| formula | symmetry | case | functional | remark | result | measured |
|---|---|---|---|---|---|---|
| Fe2P2O7 | C2/m | - | PBE0 | - | largest local magnetic moment (spin contribution) 3.522 μ_B | - |
| cubic Cu4P6N12O | I-43m, no. 217 | - | HSE03 | - | largest local magnetic moment (spin contribution) 0.546 μ_B | - |
| cubic perovskite thallium manganese fluoride | - | uniaxial strain ∥ [001]: +1% | LDA+U | - | largest local magnetic moment (spin contribution) 4.514 μ_B | unstrained TlMnF3 (cubic perovskite, Pm-3m): ordered moment 4.9 μB (for Mn, 4.2 K, neutron diffraction) |
| rhombohedral TlErS2 | R-3m, no. 166 | - | DFT-r2SCAN | - | largest local magnetic moment (spin contribution) 2.903 μ_B | - |
| orthorhombic vanadium oxydifluoride | Imm2, no. 44 | udud magnetic order | B3LYP | - | largest local magnetic moment (spin contribution) 1.064 μ_B; energy relative to the ferromagnetically initialized solution -0.259 meV per V atom | - |
| 3R-cuprous ferrite | - | - | DFT-r2SCAN | - | largest local magnetic moment (spin contribution) 4.102 μ_B | ordered moment 4.4 μB (delafosite, for Fe) |
| triclinic C6H23N3NiO7Se | P-1, no. 2 | - | DFT-HSE06 | - | largest local magnetic moment (spin contribution) 1.732 μ_B | - |
| trigonal ReLi2I6 | P-31m, no. 162 | - | MGGAC | not the ground state | largest local magnetic moment (spin contribution) 2.427 μ_B | - |
| MnGeO3 | C2/c | spins ferromagnetic | DFT-PBEsol | - | largest local magnetic moment (spin contribution) 4.451 μ_B | MnGeO3 (C2/c): ordered moment 4.29 μB (for Mn, 4 K, neutron powder diffraction) |
| tetragonal SnMnNa2Se4 | I-4, no. 82 | - | DFT-PBEsol | - | largest local magnetic moment (spin contribution) 4.106 μ_B; median of the optical transition energies 3.979 eV; hole effective mass mh* harmonically averaged over directions 6.928 m₀ | - |
| CaMn2O5 | Pmmn | +3% uniaxial strain along [001] | DFT-PBEsol | - | largest local magnetic moment (spin contribution) 2.124 μ_B; strain energy 0.710 meV per atom; uniaxial stress σ (positive in tension) 0.620 GPa | - |
| AmOCl | - | sheet | rev-vdW-DF2+U+SOC | - | largest local magnetic moment (spin contribution) 5.764 μ_B; maximum absolute m_orb over all atomic sites 1.727 μ_B | - |
| cubic AlNiFeTi | F-43m, no. 216 | - | PBEsol+SOC | doubtful | largest local magnetic moment (spin contribution) 0.211 μ_B | - |
| cubic C4H12Br4FeP | F-43m, no. 216 | - | HISS | - | largest local magnetic moment (spin contribution) 4.075 μ_B | - |
| tetragonal Ir2MnTa | P4/mmm, no. 123 | uud state | r2SCAN+SOC | - | largest local magnetic moment (spin contribution) 3.079 μ_B; maximum absolute m_orb over all atomic sites 0.040 μ_B | - |
| FeBi3O7 | C2221 | - | DFT-HSE06 | not the ground state | largest local magnetic moment (spin contribution) 3.522 μ_B | - |